When GaBP2 [No. 160] is calculated with SevenNet-0 (machine-learned potential), the stiffness matrix element C44 is 34.09 GPa, the polycrystalline Poisson's ratio ν (Hill average) is 0.332, the empirically estimated Vickers hardness is 5.763 GPa, the polycrystalline longitudinal sound velocity is 6.330 km s⁻¹, the transverse acoustic velocity v_T in polycrystalline form is 3.176 km s⁻¹ and the Debye temperature (elastic) is 424.1 K. We ran PET-OMat-S (machine-learned potential) on FeCoNi [P3m1] and found that its stiffness matrix element C44 is 41.29 GPa, its polycrystalline Poisson's ratio ν (Hill average) is 0.349, its polycrystalline longitudinal sound velocity is 5.296 km s⁻¹, its transverse acoustic velocity v_T in polycrystalline form is 2.552 km s⁻¹ and its Debye temperature (elastic) is 383.0 K. As measured, FeCoNi (Fm-3m) has a Poisson's ratio of 0.35 (polycrystal). We ran PET-OMat-S (machine-learned potential) on NiCu2Al [No. 166] and found that its stiffness matrix element C44 is 52.99 GPa, its polycrystalline Poisson's ratio ν (Hill average) is 0.331, its polycrystalline longitudinal sound velocity is 5.379 km s⁻¹, its transverse acoustic velocity v_T in polycrystalline form is 2.706 km s⁻¹ and its Debye temperature (elastic) is 391.3 K. When ordered Sc0.5Al0.5N [No. 160] is calculated with PET-OMAD-S (machine-learned potential), the stiffness matrix element C44 is 41.86 GPa, the polycrystalline Poisson's ratio ν (Hill average) is 0.327, the polycrystalline longitudinal sound velocity is 8.584 km s⁻¹, the transverse acoustic velocity v_T in polycrystalline form is 4.351 km s⁻¹ and the Debye temperature (elastic) is 628.5 K. We ran PET-OMAD-S (machine-learned potential) on Mg3Sb2 [No. 164] (lattice fixed to that of Mg3Bi2) and found that its stiffness matrix element C44 is 10.22 GPa, its polycrystalline Poisson's ratio ν (Hill average) is 0.341, its polycrystalline longitudinal sound velocity is 3.624 km s⁻¹, its transverse acoustic velocity v_T in polycrystalline form is 1.781 km s⁻¹ and its Debye temperature (elastic) is 197.2 K. In the lab, unstrained Mg3Sb2 (P-3m1) shows a longitudinal speed of sound of 3.79 km/s, a transverse speed of sound of 1.984 km/s (polycrystal, resonant ultrasound spectroscopy) and a Debye temperature of 241 K (single crystal, calorimetric, T^3 term of low-temperature heat capacity). We ran PBEsol on ordered HgS0.5Te0.5 [No. 115] (remark: doubtful) and found that its stiffness matrix element C44 is 14.33 GPa, its polycrystalline Poisson's ratio ν (Hill average) is 0.388, its polycrystalline longitudinal sound velocity is 2.896 km s⁻¹, its transverse acoustic velocity v_T in polycrystalline form is 1.238 km s⁻¹ and its Debye temperature (elastic) is 134.2 K. When Al2PAs [P-4m2] (on the lattice of Ga2PAs) is calculated with GFN1-xTB (tight binding), the stiffness matrix element C44 is 37.11 GPa, the polycrystalline Poisson's ratio ν (Hill average) is 0.233, the polycrystalline longitudinal sound velocity is 5.468 km s⁻¹, the transverse acoustic velocity v_T in polycrystalline form is 3.227 km s⁻¹ and the Debye temperature (elastic) is 373.5 K. When InB5Al2N8 [I-4m2] is calculated with PET-OMat-S (machine-learned potential), the stiffness matrix element C44 is 129.1 GPa, the polycrystalline Poisson's ratio ν (Hill average) is 0.272, the empirically estimated Vickers hardness is 19.66 GPa, the polycrystalline longitudinal sound velocity is 9.955 km s⁻¹, the transverse acoustic velocity v_T in polycrystalline form is 5.572 km s⁻¹ and the Debye temperature (elastic) is 912.4 K. When AuReO4 [No. 88] is calculated with r²SCAN (remark: doubtful: it relaxed to a cell whose proportions differ from the given one's by over 8%), the stiffness matrix element C44 is -12.33 GPa. When GdRuNiSi2 [No. 119] is calculated with SevenNet-l3i5 (machine-learned potential), the stiffness matrix element C44 is 56.41 GPa. We ran PET-OMat-S (machine-learned potential) on ordered Zr0.5Hf0.5N [No. 187] and found that its stiffness matrix element C44 is 113.3 GPa, its polycrystalline Poisson's ratio ν (Hill average) is 0.253, its polycrystalline longitudinal sound velocity is 6.404 km s⁻¹, its transverse acoustic velocity v_T in polycrystalline form is 3.684 km s⁻¹ and its Debye temperature (elastic) is 533.0 K. When rhombohedral Sb2Se3 is calculated with PBE+D3(BJ), the stiffness matrix element C44 is 31.18 GPa and the polycrystalline Poisson's ratio ν (Hill average) is 0.235.